Calculated properties

Calculations on Cu1 Ga2 O12 Se4 (space group P2$_{1}$/c) with r2SCAN+rVV10 yield a bulk over shear modulus of 1.55, a longitudinal sound speed of 3.48 km/s, a transverse sound speed of 2.05 km/s, a mean sound speed of 2.27 km/s, a Debye temperature of 284 K and a minimum lattice thermal conductivity of 0.74 W/(m K).

With r2SCAN+U, we obtain for Bi1 Fe1 O6 Sb1 (space group P$\bar{3}$) a bulk over shear modulus of 2.10, a longitudinal sound speed of 5.99 km/s, a transverse sound speed of 3.23 km/s, a mean sound speed of 3.61 km/s, a Debye temperature of 463 K and a minimum lattice thermal conductivity of 1.3 W/(m K).

With DFT-r2SCAN, we obtain for Al1 Cu2 In1 Rh2 Ti2 (space group P$\bar{4}$m2) (remark: metallic, and in good metals electrons carry most of the heat) a bulk over shear modulus of 3.42, a longitudinal sound speed of 5.37 km/s, a transverse sound speed of 2.46 km/s, a mean sound speed of 2.78 km/s, a Debye temperature of 338 K and a minimum lattice thermal conductivity of 0.96 W/(m K).

Calculations on As1 Pt1 Te2 Y4 (space group P2/m) with r2SCAN+rVV10 (remark: metallic, and in good metals electrons carry most of the heat) yield a bulk over shear modulus of 1.98, a longitudinal sound speed of 4.17 km/s, a transverse sound speed of 2.29 km/s, a mean sound speed of 2.55 km/s, a Debye temperature of 254 K and a minimum lattice thermal conductivity of 0.54 W/(m K).

Calculations on Cl4 S1 Sm2 (space group C2/c) with DFT-r2SCAN yield a bulk over shear modulus of 2.29, a longitudinal sound speed of 4.28 km/s, a transverse sound speed of 2.25 km/s, a mean sound speed of 2.51 km/s, a Debye temperature of 258 K and a minimum lattice thermal conductivity of 0.58 W/(m K).

With DFT-r2SCAN, we obtain for SrAg4In6 (space group P-6m2) (remark: metallic, and in good metals electrons carry most of the heat) a bulk over shear modulus of 4.17, a longitudinal sound speed of 3.16 km/s, a transverse sound speed of 1.35 km/s, a mean sound speed of 1.52 km/s, a Debye temperature of 158 K and a minimum lattice thermal conductivity of 0.40 W/(m K).

With DFT-r2SCAN, we obtain for Mn4 Nb1 P2 (space group P4$_{2}$/mnm) (remark: metallic, and in good metals electrons carry most of the heat) a bulk over shear modulus of 1.67, a longitudinal sound speed of 6.21 km/s, a transverse sound speed of 3.59 km/s, a mean sound speed of 3.98 km/s, a Debye temperature of 512 K and a minimum lattice thermal conductivity of 1.4 W/(m K).

Calculations on Ag2 Cs2 Te4 Zr1 (space group C222) with r2SCAN+rVV10 yield a bulk over shear modulus of 1.77, a longitudinal sound speed of 2.68 km/s, a transverse sound speed of 1.52 km/s, a mean sound speed of 1.69 km/s, a Debye temperature of 152 K and a minimum lattice thermal conductivity of 0.29 W/(m K).

With DFT-r2SCAN, we obtain for Cr1 Ni1 P1 (space group Pnma) (remark: metallic, and in good metals electrons carry most of the heat) a bulk over shear modulus of 1.76, a longitudinal sound speed of 6.76 km/s, a transverse sound speed of 3.85 km/s, a mean sound speed of 4.28 km/s, a Debye temperature of 559 K and a minimum lattice thermal conductivity of 1.5 W/(m K).

Calculations on hexagonal gadolinium(III) hydroxide with DFT-r2SCAN yield a bulk over shear modulus of 2.51, a longitudinal sound speed of 4.68 km/s, a transverse sound speed of 2.39 km/s, a mean sound speed of 2.67 km/s, a Debye temperature of 383 K and a minimum lattice thermal conductivity of 1.2 W/(m K).

Calculations on AgTiO(AsO4) (space group C2/c) with DFT-r2SCAN yield a bulk over shear modulus of 2.48, a longitudinal sound speed of 5.67 km/s, a transverse sound speed of 2.90 km/s, a mean sound speed of 3.25 km/s, a Debye temperature of 419 K and a minimum lattice thermal conductivity of 1.2 W/(m K).

With DFT-r2SCAN, we obtain for beta-tridymite silicon dioxide (space group P6$_{3}$/mmc) a bulk over shear modulus of 2.74, a longitudinal sound speed of 10.9 km/s, a transverse sound speed of 5.41 km/s, a mean sound speed of 6.07 km/s, a Debye temperature of 704 K and a minimum lattice thermal conductivity of 1.8 W/(m K). In the lab, SiO2 (C2/c) shows a mean speed of sound of 5.042 km/s (measured elastic constants). In the lab, SiO2 (amorphous) shows a longitudinal speed of sound of 5970 m/s (293 K). In the lab, SiO2 (amorphous, fused quartz) shows a transverse speed of sound of 3.72 km/s (ultrasonic). In the lab, SiO2 (quartz) shows a Debye temperature of 567 K (298 K, from elastic constants, from room-temperature elastic data).

With DFT-r2SCAN, we obtain for Al2 N1 Pt1 Ti3 (space group Fd$\bar{3}$m) (remark: metallic, and in good metals electrons carry most of the heat) a bulk over shear modulus of 1.52, a longitudinal sound speed of 7.05 km/s, a transverse sound speed of 4.17 km/s, a mean sound speed of 4.62 km/s, a Debye temperature of 576 K and a minimum lattice thermal conductivity of 1.5 W/(m K).

Calculations on CoGe2 (space group I4/mcm) with DFT-r2SCAN (remark: metallic, and in good metals electrons carry most of the heat) yield a bulk over shear modulus of 1.79, a longitudinal sound speed of 5.51 km/s, a transverse sound speed of 3.12 km/s, a mean sound speed of 3.46 km/s, a Debye temperature of 431 K and a minimum lattice thermal conductivity of 1.1 W/(m K).

Calculations on In4 La1 Sc5 (space group P4/mmm) with DFT-r2SCAN (remark: metallic, and in good metals electrons carry most of the heat) yield a bulk over shear modulus of 2.07, a longitudinal sound speed of 4.11 km/s, a transverse sound speed of 2.23 km/s, a mean sound speed of 2.49 km/s, a Debye temperature of 257 K and a minimum lattice thermal conductivity of 0.58 W/(m K).

With r2SCAN+rVV10, we obtain for C$_{5}$H$_{9}$LuN$_{2}$O$_{8}$ (space group C222$_{1}$) a bulk over shear modulus of 3.07, a longitudinal sound speed of 5.12 km/s, a transverse sound speed of 2.44 km/s, a mean sound speed of 2.74 km/s, a Debye temperature of 380 K and a minimum lattice thermal conductivity of 1.2 W/(m K).

With DFT-r2SCAN, we obtain for Pd13 Si2 (space group P$\bar{1}$) (remark: metallic, and in good metals electrons carry most of the heat) a bulk over shear modulus of 4.45, a longitudinal sound speed of 4.41 km/s, a transverse sound speed of 1.83 km/s, a mean sound speed of 2.08 km/s, a Debye temperature of 252 K and a minimum lattice thermal conductivity of 0.75 W/(m K).

With r2SCAN+rVV10, we obtain for C14H11ClF3N (space group P-1) a bulk over shear modulus of 2.43, a longitudinal sound speed of 3.63 km/s, a transverse sound speed of 1.87 km/s, a mean sound speed of 2.10 km/s, a Debye temperature of 289 K and a minimum lattice thermal conductivity of 0.88 W/(m K).

With DFT-r2SCAN, we obtain for Cu2 La1 Mg6 (space group P4/mmm) (remark: metallic, and in good metals electrons carry most of the heat) a bulk over shear modulus of 2.72, a longitudinal sound speed of 4.57 km/s, a transverse sound speed of 2.27 km/s, a mean sound speed of 2.55 km/s, a Debye temperature of 272 K and a minimum lattice thermal conductivity of 0.65 W/(m K).

Calculations on Ir1 Rh3 Sr2 (space group R$\bar{3}$m) with DFT-r2SCAN (remark: metallic, and in good metals electrons carry most of the heat) yield a bulk over shear modulus of 2.73, a longitudinal sound speed of 4.39 km/s, a transverse sound speed of 2.18 km/s, a mean sound speed of 2.44 km/s, a Debye temperature of 273 K and a minimum lattice thermal conductivity of 0.68 W/(m K).

Calculations on Zr(AsO4)F (space group C2/m) with DFT-r2SCAN yield a bulk over shear modulus of 2.26, a longitudinal sound speed of 6.54 km/s, a transverse sound speed of 3.45 km/s, a mean sound speed of 3.86 km/s, a Debye temperature of 489 K and a minimum lattice thermal conductivity of 1.4 W/(m K).

Calculations on MgGaRhO4 (space group P4122) with DFT-r2SCAN yield a bulk over shear modulus of 2.57, a longitudinal sound speed of 7.01 km/s, a transverse sound speed of 3.55 km/s, a mean sound speed of 3.98 km/s, a Debye temperature of 536 K and a minimum lattice thermal conductivity of 1.6 W/(m K).

Calculations on Al2 Cu1 La8 (space group C2/m) with DFT-r2SCAN (remark: metallic, and in good metals electrons carry most of the heat) yield a bulk over shear modulus of 2.45, a longitudinal sound speed of 3.05 km/s, a transverse sound speed of 1.57 km/s, a mean sound speed of 1.76 km/s, a Debye temperature of 167 K and a minimum lattice thermal conductivity of 0.35 W/(m K).

With DFT-r2SCAN, we obtain for Ag1 Ca2 O6 Te1 (space group P1) a bulk over shear modulus of 2.72, a longitudinal sound speed of 5.43 km/s, a transverse sound speed of 2.70 km/s, a mean sound speed of 3.03 km/s, a Debye temperature of 381 K and a minimum lattice thermal conductivity of 1.1 W/(m K).

With r2SCAN+rVV10, we obtain for Br10 Ni1 Sc6 (space group P$\bar{1}$) a bulk over shear modulus of 1.42, a longitudinal sound speed of 3.69 km/s, a transverse sound speed of 2.22 km/s, a mean sound speed of 2.46 km/s, a Debye temperature of 247 K and a minimum lattice thermal conductivity of 0.52 W/(m K).

Calculations on YAg4Au (space group F-43m) with DFT-r2SCAN (remark: metallic, and in good metals electrons carry most of the heat) yield a bulk over shear modulus of 3.62, a longitudinal sound speed of 3.67 km/s, a transverse sound speed of 1.65 km/s, a mean sound speed of 1.86 km/s, a Debye temperature of 207 K and a minimum lattice thermal conductivity of 0.54 W/(m K).

Calculations on Hf2 In3 Sc1 (space group P4/mmm) with DFT-r2SCAN (remark: metallic, and in good metals electrons carry most of the heat) yield a bulk over shear modulus of 1.68, a longitudinal sound speed of 4.20 km/s, a transverse sound speed of 2.42 km/s, a mean sound speed of 2.69 km/s, a Debye temperature of 288 K and a minimum lattice thermal conductivity of 0.65 W/(m K).

With DFT-r2SCAN, we obtain for La3 Pd4 Sn7 (space group C2/m) (remark: metallic, and in good metals electrons carry most of the heat) a bulk over shear modulus of 2.80, a longitudinal sound speed of 3.83 km/s, a transverse sound speed of 1.88 km/s, a mean sound speed of 2.12 km/s, a Debye temperature of 219 K and a minimum lattice thermal conductivity of 0.51 W/(m K).

With DFT-r2SCAN, we obtain for Al1 Pt1 Ta1 (space group F$\bar{4}$3m) a bulk over shear modulus of 2.15, a longitudinal sound speed of 5.02 km/s, a transverse sound speed of 2.69 km/s, a mean sound speed of 3.01 km/s, a Debye temperature of 339 K and a minimum lattice thermal conductivity of 0.83 W/(m K).

With DFT-r2SCAN, we obtain for Al1 Co2 Mn1 (space group P4/mmm) (remark: metallic, and in good metals electrons carry most of the heat) a bulk over shear modulus of 1.62, a longitudinal sound speed of 7.00 km/s, a transverse sound speed of 4.07 km/s, a mean sound speed of 4.52 km/s, a Debye temperature of 599 K and a minimum lattice thermal conductivity of 1.7 W/(m K).

Calculations on Mo1 S2 Se2 W1 (space group P3m1) with r2SCAN+rVV10 yield a bulk over shear modulus of 1.41, a longitudinal sound speed of 3.87 km/s, a transverse sound speed of 2.34 km/s, a mean sound speed of 2.58 km/s, a Debye temperature of 287 K and a minimum lattice thermal conductivity of 0.66 W/(m K).

Calculations on Ag1 Ga5 Y6 (space group Cmmm) with DFT-r2SCAN (remark: metallic, and in good metals electrons carry most of the heat) yield a bulk over shear modulus of 1.94, a longitudinal sound speed of 4.49 km/s, a transverse sound speed of 2.48 km/s, a mean sound speed of 2.76 km/s, a Debye temperature of 289 K and a minimum lattice thermal conductivity of 0.65 W/(m K).